Calculations on ReTa2S2Se4 (space group P3m1, no. 156) with r²SCAN+D3(BJ) yield a crystal density of 8.010 g/cm^3, a mean NN distance of 2.522 Å, a lattice parameter a of 3.387 Å, a lattice parameter c of 19.37 Å and a ⟨dNN⟩ (Re site, 6-fold coordination) of 2.413 Å.

With r2SCAN meta-GGA, we obtain for CaRhC (space group P42/mmc) a crystal density of 5.128 g/cm^3, a mean NN distance of 2.135 Å, a lattice parameter a of 3.840 Å, a lattice parameter c of 6.806 Å and a ⟨dNN⟩ (C site, 2-fold coordination) of 1.920 Å.

With HSE06 hybrid DFT, we obtain for Zn3BeTeS3 (space group Amm2, no. 38) a crystal density of 4.343 g/cm^3, a mean NN distance of 2.269 Å, a lattice parameter a of 3.884 Å, a b of 7.701 Å, a lattice parameter c of 10.97 Å and a ⟨dNN⟩ (Zn site, 4-fold coordination) of 2.407 Å.

Calculations on L21 Fe2TiSi with DFT (PBEsol) yield a crystal density of 7.002 g/cm^3, a mean NN distance of 2.436 Å, a lattice parameter a of 5.625 Å and a ⟨dNN⟩ (Ti site, 8-fold coordination) of 2.436 Å. Experiment gives Fe2TiSi (Fm-3m) a = 5.72 Å (film, X-ray diffraction).

Calculations on bismuth selenide (Bi2Se3) (space group Pccn, no. 56) with r2SCAN meta-GGA yield a crystal density of 6.608 g/cm^3, a mean NN distance of 2.735 Å, a lattice parameter a of 5.797 Å, a b of 16.48 Å, a lattice parameter c of 6.892 Å and a mean radius of the first coordination shell around the selenium site of 3.115 Å. Experiment gives Bi2Se3 (tetradymite, R-3m) a density of 7.51 g/cm³.

Calculations on Pd7Fe2 (space group Fmmm, no. 69) (AFM stacking of FM (100) layers) with DFT (PBEsol) yield a crystal density of 11.26 g/cm^3 and a mean NN distance of 2.630 Å.

Calculations on Lu3O8 (space group P-62m, no. 189) with DFT (PBEsol) yield a crystal density of 7.093 g/cm^3, a mean NN distance of 2.058 Å, a lattice parameter a of 6.820 Å, a lattice parameter c of 3.795 Å and a ⟨dNN⟩ (Lu site, 6-fold coordination) of 2.149 Å.

With r2SCAN meta-GGA, we obtain for Au4Cu5Ta (space group C2/m, no. 12) a crystal density of 14.68 g/cm^3, a mean NN distance of 2.681 Å, a lattice parameter a of 8.375 Å, a b of 3.940 Å, a lattice parameter c of 8.840 Å and a ∠(a, c) of the conventional cell of 93.98 deg.

With r2SCAN meta-GGA, we obtain for Mg3AuRh4 (space group I4/mmm, no. 139) a crystal density of 9.492 g/cm^3, a mean NN distance of 2.670 Å, a lattice parameter a of 6.200 Å and a lattice parameter c of 12.41 Å.

Calculations on BiInZn3Se6 (space group R3, no. 146) with r2SCAN meta-GGA yield a crystal density of 5.548 g/cm^3, a mean NN distance of 2.521 Å, a lattice parameter a of 7.195 Å, a lattice parameter c of 19.90 Å and a ⟨dNN⟩ (Bi site, 4-fold coordination) of 2.867 Å.

Calculations on ZnHgSeTe (space group Pmm2, no. 25) with DFT (PBEsol) yield a crystal density of 6.956 g/cm^3, a mean NN distance of 2.567 Å, a lattice parameter a of 4.269 Å, a b of 4.321 Å, a lattice parameter c of 6.116 Å and a ⟨dNN⟩ (Hg site, 4-fold coordination) of 2.727 Å.

With r2SCAN meta-GGA, we obtain for Nb5Mn4Ni (space group P4/mmm) a crystal density of 8.667 g/cm^3, a mean NN distance of 2.638 Å, a lattice parameter a of 3.056 Å, a lattice parameter c of 15.24 Å and a ⟨dNN⟩ (Ni site, 14-fold coordination) of 2.829 Å.